First-principles data

Q: What does HSE give for Li2Ca2PAs (space group P-6m2)?
A: The calculated bandgap is 1.8 eV.

Task: estimate the r2SCAN-L result for BaAg2Se2 (space group I4/mmm).
Answer: calculated bandgap 1.0 eV

Measurements on K0.5Bi0.5TiO3 (alloy, P4mm) find an optical gap of 3.01 eV (ceramic, direct, (αhν)^2 plot, UV-visible Tauc plot).
Task: estimate the GGA-PBEsol result for KBiTi2O6 (space group P4mm).
Answer: calculated bandgap 2.4 eV

Q: What does HSE give for NbNiGe (space group P4/nmm)?
A: The calculated bandgap is 0.0 eV.

Q: What does HSE give for LaSc2Ga3 (space group P4/mmm) (under biaxial strain of +1.6% in the (001) plane, other dimensions fixed)?
A: The calculated bandgap is 0.0 eV.

Q: What does B3LYP give for Mg2STe (space group P3m1)?
A: The calculated bandgap is 2.8 eV.

Task: estimate the HSE result for CsF2 (space group I4/mmm) (+5.4% shear, axes [110] and [001]).
Answer: calculated bandgap 0.0 eV

Task: estimate the HSEsol result for Ba2Zn2SiAl (space group P-6m2).
Answer: calculated bandgap 0.0 eV

Q: What does r2SCAN+SOC give for Sc2Te (space group I4/mmm) (ε_biax = -1.5% in the (001) plane)?
A: The calculated bandgap is 0.0 eV.

Q: What does r²SCAN give for BaAsF (space group Cmcm) (+2% biaxial strain in the (001) plane, other dimensions held)?
A: The calculated bandgap is 0.0 eV.

Task: estimate the CAM-B3LYP result for SiS2 (space group Pna21).
Answer: calculated bandgap 7.2 eV

Task: estimate the evGW0@r2SCAN result for CsLiMnTe2 (space group I-4m2) (ε_biax = -0.8% in the (001) plane) (remark: not the ground state).
Answer: calculated bandgap 3.1 eV

Task: estimate the vdW-DF2 result for Ta2W2Ru (space group I4/mmm).
Answer: calculated bandgap 0.0 eV

Q: What does HSE06+D3(BJ) give for TaWV2S8 (space group Pmm2) (ε_biax = +2.4% in the (010) plane)?
A: The calculated bandgap is 0.0 eV.

Experimentally, unstrained V2O5 (orthorhombic Pmmn) has an optical gap of 2.11 eV (powder, 300 K, UV-vis diffuse reflectance).
Task: estimate the HSEsol result for beta-V2O5 (space group P21/m) (+2.4% uniaxial strain along [100], other dimensions held).
Answer: calculated bandgap 2.9 eV

Q: What does HISS+SOC give for InGa4Sb5 (space group I-4)?
A: The calculated bandgap is 0.7 eV.

Q: What does rVV10 give for In2BaCl2Br2 (space group C2/m)?
A: The calculated bandgap is 2.2 eV.

In the lab, YTaO4 (P2/c) shows an optical gap of 5.1 eV (at an unstated temperature, from absorption and luminescence, on a powder).
Task: estimate the HSE result for M'-type YTaO4 (ε_biax = -2% in the (100) plane).
Answer: calculated bandgap 5.7 eV

Q: What does HSE give for Au3BiTe4 (space group C2/m)?
A: The calculated bandgap is 0.0 eV.

Task: estimate the HISS result for TiTaIn2 (space group P4/mmm).
Answer: calculated bandgap 0.0 eV

Q: What does BLYP give for MgCdZn3Te5 (space group R3m)?
A: The calculated bandgap is 0.6 eV.

Task: estimate the HSE03 result for MoNiAl2 (space group Fm-3m) (ε_biax = +3% in the (001) plane).
Answer: calculated bandgap 0.0 eV

Task: estimate the GGA-PBEsol result for TiPdGe (space group P63/mmc).
Answer: calculated bandgap 0.0 eV

Q: What does HSE give for LiHgBiF6 (space group P3) (-0.5% uniaxial strain along [0001])?
A: The calculated bandgap is 4.7 eV.